DFT results

According to DFT-PBE, the In-Bi compound In₅Bi₃ (No. 160) (remark: doubtful) has a lattice constant a of 8.840 Å.

At the DFT-PBEsol level, CuAl5 (P-3m1) shows a lattice constant a of 2.809 Å, a lattice constant c of 26.86 Å, a density of 3.592 g/cm³, a mean distance to the nearest neighbour of 2.696 Å, a shortest distance from Al to its first shell of neighbours of 2.583 Å and a longest distance from Al to its first shell of neighbours of 2.874 Å.

According to DFT-PBE, tungsten niobium carbide (WNb₂C₃) (No. 164) (-2% biaxial strain parallel to (0001)) has a lattice constant a of 3.082 Å, a lattice constant c of 7.830 Å, a density of 10.46 g/cm³, a mean distance to the nearest neighbour of 2.194 Å, a shortest distance from W to its first shell of neighbours of 2.180 Å and a longest distance from W to its first shell of neighbours of 2.180 Å.

According to DFT (LDA), InGaAsSb (No. 160) (+2% biaxial strain parallel to (0001)) has a lattice constant a of 4.354 Å, a lattice constant c of 20.90 Å, a density of 5.534 g/cm³, a mean distance to the nearest neighbour of 2.607 Å, a shortest distance from In to its first shell of neighbours of 2.610 Å and a longest distance from In to its first shell of neighbours of 2.736 Å.

Experimentally, unstrained TlBiS2 (R-3m) has a = 4.104, c = 21.93 Å (X-ray diffraction). According to DFT-PBEsol, TlBiS₂ (thallium bismuth sulfide) (No. 166) (under uniaxial strain of -2.4% in the [11-20] direction) has a lattice constant a of 4.079 Å, a lattice constant c of 21.92 Å, a density of 7.649 g/cm³, a mean distance to the nearest neighbour of 2.894 Å, a shortest distance from Bi to its first shell of neighbours of 2.818 Å and a longest distance from Bi to its first shell of neighbours of 2.832 Å.

Experimentally, TiSi2 (Fddd) has a = 4.8, b = 8.268, c = 8.552 Å (diffraction, on the paper's own axes). Experimentally, unstrained TiSi2 (orthorhombic, Fddd) has a density of 4 g/cm³. At the DFT-PBE level, C54-titanium disilicide (under uniaxial strain of +2% in the [001] direction) shows a lattice constant a of 4.784 Å, a lattice constant b of 8.260 Å, a lattice constant c of 8.728 Å, a density of 4.007 g/cm³, a mean distance to the nearest neighbour of 2.573 Å and a shortest distance from Si to its first shell of neighbours of 2.564 Å.

According to r2SCAN+D3(BJ), Nb₃ReS₄Se₄ (No. 156) (-1% biaxial strain parallel to (0001)) has a lattice constant a of 3.340 Å, a lattice constant c of 24.76 Å, a density of 6.308 g/cm³, a mean distance to the nearest neighbour of 2.481 Å, a shortest distance from Se to its first shell of neighbours of 2.514 Å and a longest distance from Se to its first shell of neighbours of 2.590 Å.

At the DFT-PBEsol level, Zn₃S₂Se (No. 156) shows a lattice constant a of 3.848 Å, a lattice constant c of 18.97 Å, a density of 4.630 g/cm³ and a mean distance to the nearest neighbour of 2.340 Å.

At the DFT-r2SCAN level, Pd₆GeSi₂ (No. 189) shows a lattice constant a of 6.546 Å, a lattice constant c of 3.519 Å, a density of 9.756 g/cm³, a mean distance to the nearest neighbour of 2.477 Å, a shortest distance from Ge to its first shell of neighbours of 2.509 Å and a longest distance from Ge to its first shell of neighbours of 2.590 Å.

According to DFT-PBEsol, the Pt-Cu-Al compound PtCu₃Al₆ (No. 6) (under uniaxial strain of -2% in the [001] direction) has a lattice constant a of 5.038 Å, a lattice constant b of 4.185 Å, a lattice constant c of 7.024 Å, a density of 6.141 g/cm³, a mean distance to the nearest neighbour of 2.467 Å and a shortest distance from Pt to its first shell of neighbours of 2.484 Å.

According to DFT-PBE, In₈SeSTe₆ (No. 35) (under 3 GPa) has a lattice constant a of 7.022 Å, a lattice constant b of 11.48 Å, a lattice constant c of 11.35 Å, a density of 6.512 g/cm³, a mean distance to the nearest neighbour of 2.888 Å and a shortest distance from In to its first shell of neighbours of 2.523 Å.

According to DFT-PBE, terbium manganese silicide (TbMn₉Si₄) (No. 140) has a lattice constant a of 7.823 Å and a lattice constant c of 11.62 Å.

According to r2SCAN+rVV10, TiSn₃S₇Se (No. 156) has a lattice constant a of 3.629 Å, a lattice constant c of 23.86 Å, a density of 4.316 g/cm³ and a mean distance to the nearest neighbour of 2.549 Å.

According to rev-vdW-DF2, lutetium gold aluminum selenide (Lu₂AuAlSe₅) (No. 156) has a lattice constant a of 3.964 Å, a lattice constant c of 15.71 Å, a density of 7.528 g/cm³, a mean distance to the nearest neighbour of 2.687 Å, a shortest distance from Se to its first shell of neighbours of 2.613 Å and a longest distance from Se to its first shell of neighbours of 2.983 Å.

At the PBE+U level, cesium chromium molybdenum oxide (CsCrMo₂O₈) (No. 164) shows a lattice constant a of 5.744 Å and a lattice constant c of 8.317 Å.

According to DFT-PBE, barium strontium ruthenium oxide (BaSrRu₂O₆) (No. 44) (-0.8% biaxial strain parallel to (001)) has a lattice constant a of 5.617 Å, a lattice constant b of 7.933 Å, a lattice constant c of 5.742 Å, a density of 6.789 g/cm³, a mean distance to the nearest neighbour of 2.125 Å and a shortest distance from Sr to its first shell of neighbours of 2.553 Å.

At the DFT-r2SCAN level, strontium calcium tin oxide (SrCaSn₂O₆) (No. 225) (under 7.5 GPa) shows a lattice constant a of 7.983 Å, a density of 6.020 g/cm³, a mean distance to the nearest neighbour of 2.161 Å, a shortest distance from Ca to its first shell of neighbours of 2.822 Å, a longest distance from Ca to its first shell of neighbours of 2.822 Å and a change in volume of -3.957 %.

According to PBE+U, strontium cobalt chromium oxide (Sr₅Co₂CrO₁₀) (No. 8) has a lattice constant a of 7.517 Å, a lattice constant b of 7.660 Å, a lattice constant c of 9.766 Å and a β of the conventional cell of 112.6 °.

At the DFT-PBEsol level, Ti7V (P-6m2) (+2% biaxial strain in the (0001) plane) shows a lattice constant a of 2.932 Å, a lattice constant c of 17.80 Å, a density of 4.839 g/cm³, a mean distance to the nearest neighbour of 2.771 Å, a shortest distance from V to its first shell of neighbours of 2.677 Å and a longest distance from V to its first shell of neighbours of 2.932 Å.

According to PBE+D3(BJ), Ti₂Sn₃S₅Se₅ (No. 156) (+3% biaxial strain parallel to (0001)) has a lattice constant a of 3.753 Å, a lattice constant c of 28.48 Å, a density of 4.813 g/cm³, a mean distance to the nearest neighbour of 2.603 Å, a shortest distance from S to its first shell of neighbours of 2.467 Å and a longest distance from S to its first shell of neighbours of 2.613 Å.

According to rev-vdW-DF2, SnBrI (No. 156) has a lattice constant a of 4.410 Å, a lattice constant c of 6.634 Å, a density of 4.839 g/cm³ and a mean distance to the nearest neighbour of 3.080 Å.

As measured, GaAs (zincblende, F-43m) at ambient pressure has a density of 5.31 g/cm³ (300 K). According to DFT-r2SCAN, SC16 gallium arsenide (under 3 GPa) has a lattice constant a of 6.869 Å, a density of 5.929 g/cm³, a mean distance to the nearest neighbour of 2.402 Å, a shortest distance from As to its first shell of neighbours of 2.402 Å, a longest distance from As to its first shell of neighbours of 2.475 Å and a change in volume of -3.980 %.

According to DFT-PBE, copper indium iridium oxide (CuInIr₄O₈) (No. 216) has a lattice constant a of 8.900 Å, a density of 10.13 g/cm³, a mean distance to the nearest neighbour of 2.099 Å, a shortest distance from Ir to its first shell of neighbours of 2.080 Å and a longest distance from Ir to its first shell of neighbours of 2.093 Å.

According to r2SCAN+D3(BJ), VReSTe3 (P3m1) (at 2 GPa) has a lattice constant a of 3.427 Å, a lattice constant c of 12.76 Å, a density of 8.345 g/cm³ and a mean distance to the nearest neighbour of 2.570 Å.